Simulation summary

formula & case & theory & highest spin magnetic moment among all atomic sites [μ_B] & experiment \\
\hline
juangodoyite (C2CuNa2O6) & - & PBE & 0.573 & - \\
double perovskite La2LiO6Ru & (010)-plane biaxial strain: -2.25%, cell clamped out of plane & PBE+rVV10L & 1.887 & unstrained La2LiO6Ru (P21/c): ordered moment 2.2 μB (powder, for Ru, neutron diffraction) \\